Within r2SCAN, Y3Sc5C2N2S4 (space group Cm) is found to have a calculated band gap of 0.00 eV. The (11-20) surface of Rb2NaIrCl6 (space group P-3m1) (10.5 Å film) was studied in HSE06, where its mean distance to the nearest neighbour equals 2.575 Å, its distance between the film's outermost nuclei equals 10.32 Å and its shortest distance between two atoms equals 2.348 Å. The neutral V(Ag) defect in LaScAgGa (space group F-43m) (supercell of 32 atoms) was studied in rMS-RPBEl, where its density of states within about 0.4 eV of the Fermi level equals 0.872 states/eV per atom. The neutral Mo(Ta) defect in TaWMo5 (space group I4mm) (supercell of 35 atoms) was studied in HSE06, where its density of states within about 0.4 eV of the Fermi level equals 0.370 states/eV per atom. The P(O) defect in AsOF (space group P21/c) (x_P = 12.5%) was studied in r2SCAN+D3(BJ) (remark: doubtful), where its lattice constant a equals 5.164 Å and its lattice constant c equals 9.199 Å. The (11-20) surface of BaTaRhO6 (space group P312) (7.9 Å film) was studied in HSE06, where its ionization energy equals 6.84 eV. Measurements on TiPt3 (P-3m1) find a volume of 14.61 Å³/atom (diffraction). Within PET-OMAD-S (machine-learned potential), TiPt3 (space group I4/mmm) is found to have a volume of 14.9 Å³/atom. Within r2SCAN, Y8Cu3Au3Zn2 (space group I4/mmm) is found to have a density of 7.611 g/cm³, a mean distance to the nearest neighbour of 3.038 Å, a lattice constant a of 5.008 Å, a lattice constant c of 28.25 Å, a mean distance from Au to its 8 nearest neighbours of 3.060 Å and a mean distance from Cu to its 8 nearest neighbours of 3.061 Å. Within HSE06, La2GaSi5 (space group Amm2) is found to have a density of states within about 0.4 eV of the Fermi level of 0.335 states/eV per atom and a highest zone-centre vibration of the computed cell of 376.8 cm⁻¹. A two-dimensional structure of Zr2Sn3S5Se5 (space group Cm) (1-layer) was studied in HSE06+D3(BJ) (remark: doubtful: it includes the strain energy of another functional's geometry), where its formation energy equals -0.81 eV/atom. A two-dimensional structure of Ca2MnI6 was studied in HISS, where its calculated widest gap near the Fermi level equals 4.935 eV, its calculated gap between filled and empty levels equals 4.935 eV and its largest spin moment on one atom equals 4.762 μB. Within PBEsol, Cd substituting for Ag (site 1 of 2) in Ag2SiS3 (space group Cc) (1 in 12) (remark: doubtful: the moment doesn't fit the electron count, so bands are partly filled on this k-mesh) is found to have a net spin moment of the cell of 0.889 μB and a largest spin moment on one atom of 0.153 μB. Within PBEsol, the Nb(Mo) defect in ZnMoO4 (space group P21/c) (site fraction 1/4) is found to have a lattice constant a of 5.998 Å, a lattice constant b of 10.29 Å, a lattice constant c of 11.86 Å, a mean distance from the doped site to its 4 nearest neighbours of 1.835 Å and a change in volume per atom of 1.313 %. Within BEEF-vdW, TiRu2NiAlSi (space group I4mm) (remark: doubtful: it includes the strain energy of another functional's geometry) is found to have a formation energy of -0.64 eV/atom. Ga3Al2P4Sb (space group Cm) was studied in PBEsol, where its lowest optical phonon at the zone centre (negative if imaginary) equals 58.09 cm⁻¹. Within PBEsol, Ba2Ag4Zn3Ga (space group P-4m2) is found to have a density of states within about 0.4 eV of the Fermi level of 0.529 states/eV per atom. The neutral Pt(Zn) defect (5-fold site) in Sr2PtZn3Ga4 (space group P-4m2) (30-atom simulation cell, with respect to the elemental phases) was studied in r2SCAN (remark: doubtful), where its formation energy equals -1.53 eV. ScTeS (space group Cmcm) was studied in TM, where its density of states within about 0.4 eV of the Fermi level equals 0.290 states/eV per atom. Within PBEsol, Ir3Ni5 (space group Cmmm) is found to have a density of states within about 0.4 eV of the Fermi level of 1.529 states/eV per atom. Lu6Al2N (space group Fm-3m) was studied in PBEsol, where its formation energy equals -0.59 eV/atom. The I(Te) defect in Nb3Te (space group Pm-3n) (site fraction 1/8) was studied in HSE06, where its substitution energy equals 2.38 eV. A neutral Rb interstitial in RbMg4Sb3 (space group R-3m) (32-atom cell) was studied in HSE06, where its calculated widest gap near the Fermi level equals 1.050 eV and its calculated gap between filled and empty levels equals 0.000 eV. Mn substituting for Zr in ZrGeO4 (space group C2/c) (1 in 4) was studied in PBEsol (remark: doubtful: it relaxed to a cell whose proportions differ from the given one's by over 8%), where its net spin moment of the cell equals 3 μB and its largest spin moment on one atom equals 2.822 μB. Within PBEsol, MnCoPd2Ni6 (space group C2) is found to have a mean distance from Co to its 12 nearest neighbours of 2.552 Å and a mean distance from Mn to its 12 nearest neighbours of 2.557 Å. Within HSE06, the (110) surface of Ti3ZnAl (space group Cmcm) (7.6 Å film) is found to have a calculated band gap of 0.00 eV. Within TPSSh, In4Al2P5Sb (space group P1) is found to have a calculated widest gap near the Fermi level of 1.260 eV and a calculated gap between filled and empty levels of 1.260 eV. Within r2SCAN, the Ir(Ta) defect in Ba4Ta2O9 (space group P63/m) (site fraction 1/4) is found to have a calculated widest gap near the Fermi level of 2.337 eV and a calculated gap between filled and empty levels of 0.359 eV. Within r2SCAN, a (110)-oriented MgHfCuZn surface (space group F-43m) (thickness t = 9.0 Å) is found to have a work function of 4.24 eV. The neutral v(Ba) defect in BaTiV2O8 (space group C2/m) (supercell of 48 atoms) was studied in BEEF-vdW, where its net spin moment of the cell equals 1.999 μB and its largest spin moment on one atom equals 0.131 μB. Within HSE06, AlPtPd2 (space group C2/m) is found to have a density of states within about 0.4 eV of the Fermi level of 0.540 states/eV per atom. SrZn2Al2 (space group I4/mmm) was studied in PET-OMAD-S (machine-learned potential), where its formation energy equals -0.29 eV/atom. Within r2SCAN, a (11-20)-oriented Sr2Ca4La surface (space group P3m1) (thickness t = 9.7 Å) is found to have a surface energy of 0.50 J/m2.